Simulation summary

Formula, Symmetry, System, Theory, Remark, Result, measured
Ti2LaNaO6, "P4/mmm, No. 123", -, GGA-PBE, -, a-axis length 3.895 Å; c lattice constant 7.877 Å; ρ_calc 4.914 g/cm³; average nearest-neighbor distance 2.099 Å, -
ordered SnS0.5Se0.5, "P4/mmm, No. 123", uniaxial [100] strain of +1.6%, WC, without LO-TO splitting, highest Γ-point phonon frequency 100 cm⁻¹, -
ordered In0.4Ga0.6P0.4As0.6, "Imm2, No. 44", 2 GPa, GGA-PBEsol, -, V/N 23.1 A^3/atom, -
ordered Cd0.5Zn0.5SnO2, "Imm2, No. 44", 3 GPa, HSE06@PBE, -, calculated minimum vertical band gap 1.386 eV, -
MgS2, "R-3m, No. 166", C2/m starting geometry, r²SCAN, -, V/N 20.5 A^3/atom, -
Co4CdO5, "I-4m2, No. 119", -, PET-OMat-S (machine-learned potential), -, K0 117 GPa, -
NiPdPtFe, "Pmmm, No. 47", (010)-plane biaxial strain: -3%, GGA-PBEsol, -, density of electronic states g(E) within roughly 0.2 eV on either side of the Fermi level 0.937 states/eV per atom; average band velocity magnitude at EF 3.060 10⁵ m/s; spin polarisation in the vicinity of the Fermi level -52.02 %; maximum atom-resolved spin moment 3.096 Bohr magnetons; strain energy per atom 24.02 meV/atom; direction-averaged in-plane stress σip (positive for tension) -10.22 GPa, -
AlSb, Pa-3, -, GGA-PBEsol, -, energy relative to the P1 phase -111.3 meV/atom, -
LiH2OCl, "Cmcm, No. 63", -, GGA-PBEsol, -, V/N 10.7 A^3/atom, volume 11.10 Å³/atom (diffraction)
Li2Cd2NAs, R3m, on the lattice of Li2Cd2NP, GGA-PBEsol, -, density of electronic states g(E) within roughly 0.2 eV on either side of the Fermi level 0.094 states/eV per atom, -
SnSi5, P3m1, -, r²SCAN, -, V/N 22.4 A^3/atom, -
rock-salt NaF, -, -, HSE06@PBE, -, calculated minimum vertical band gap 8.509 eV, band gap 11.5 eV (approximate value)
ZrSi2N4, R3m, +1.2% biaxial strain in the (0001) plane, GGA-PBEsol, doubtful, direction-averaged in-plane stress σip (positive for tension) 4.332 GPa, -
Al5In2P7, "R3m, No. 160", -, PET-OMAD-S (machine-learned potential), -, frequency of the lowest Γ-point optical mode (negative values denote imaginary frequencies) 36.29 cm⁻¹, -
CdK4P2, "R-3m, No. 166", -, GGA-PBEsol, -, ρ_calc 2.234 g/cm³; average nearest-neighbor distance 2.893 Å; a-axis length 5.630 Å; c lattice constant 26.87 Å; average distance from the Cd site to its 2 nearest neighbors 2.390 Å, "a = 5.681 Å (single crystal, single-crystal X-ray diffraction)"
NaCl-type GaAs, -, -, PET-MAD-S 1.6 (machine-learned potential), -, G_VRH 35.39 GPa; Young's modulus (Voigt–Reuss–Hill average) 92.79 GPa; relative energy vs. the sphalerite-type polymorph 416.4 meV/atom; Voigt-Reuss-Hill Poisson ratio ν_VRH 0.311; longitudinal wave velocity of the polycrystalline aggregate 4.502 km s⁻¹; isotropic aggregate VS 2.358 km s⁻¹, "GaAs (F-43m): shear modulus 46.6 GPa, Young's modulus 117 GPa, Poisson's ratio 0.24, longitudinal speed of sound 5.24 km/s, transverse speed of sound 3.35 km/s (single crystal, 300 K, piezoelectrically active shear mode)"
maricite-type VAgMgO4, -, -, PBE+U, -, V/N 12.5 A^3/atom, -
TaNaS3, "R3m, No. 160", 2 GPa, r²SCAN, -, calculated E_gap 0.58 eV, -
HfSi2CGe2, P3m1, -, PET-MAD-S 1.6 (machine-learned potential), -, G_VRH 37.39 GPa; Young's modulus (Voigt–Reuss–Hill average) 100.1 GPa; elastic constant C11 176.6 GPa; elastic constant C12 69.08 GPa; elastic constant C13 66.23 GPa; elastic constant C33 174.6 GPa, -
fluorite-type LuH2, "Fm-3m, No. 225", (111)-plane biaxial strain: +0.5%, GGA-PBEsol, without LO-TO splitting, highest Γ-point phonon frequency 1201 cm⁻¹, "unstrained LuH2 (Fm-3m): highest zone-centre phonon 1200 cm⁻¹ (powder, Raman spectroscopy)"
NbZnLaSrO6, "F-43m, No. 216", -, GGA-PBE, -, E_f -2.69 eV atom⁻¹, -
SnGe2N4, Imma, -2% biaxial strain in the (001) plane, GGA-PBEsol, -, CBM effective mass 0.18 m0, -
Zn2MgO3, "C2, No. 5", "C2-ordered, unlike-pair fraction 50%", GGA-PBE, -, V/N 12.3 A^3/atom, -
HfTiN2, P-6m2, -, PET-MAD-S 1.6 (machine-learned potential), without LO-TO splitting, highest Γ-point phonon frequency 681 cm⁻¹, -
WSeTe, P63mc, -, PBE+D3(BJ), without LO-TO splitting, highest Γ-point phonon frequency 280 cm⁻¹, -
Al4Ga3YN8, "Pm, No. 6", -, GGA-PBEsol, -, average distance from the Y site to its 4 nearest neighbors 2.154 Å, -
Si2GeC, "Cm, No. 8", uniaxial [010] strain of +1%, MACE-MPA-0 (machine-learned potential), doubtful: it relaxed to a cell whose proportions differ from the given one's by over 8%, V/N 15.0 A^3/atom, -
Pd3Pt3Fe2, "P4mm, No. 99", (001)-plane biaxial strain: -1.5%, EAM (force field), -, V/N 13.7 A^3/atom, -
PtRu3, "Immm, No. 71", -, GGA-PBE, -, density of electronic states g(E) within roughly 0.2 eV on either side of the Fermi level 1.420 states/eV per atom; average band velocity magnitude at EF 3.280 10⁵ m/s, -
ReMoSe4, -, "isolated sheet, fixed MoReS4 cell", DFT-LDA, -, WF 4.50 eV, -
ordered W0.5Mo0.5Ge0.5Si1.5, "P4mm, No. 99", (001)-plane biaxial strain: +1%, MACE-MPA-0 (machine-learned potential), -, V/N 14.1 A^3/atom, -
InLiO2, "P6_3/mmc, No. 194", 4 GPa, GGA-PBEsol, doubtful: it includes the strain energy of another functional's geometry, relative enthalpy ΔH vs. the P-6m2 polymorph 80.09 meV/atom, -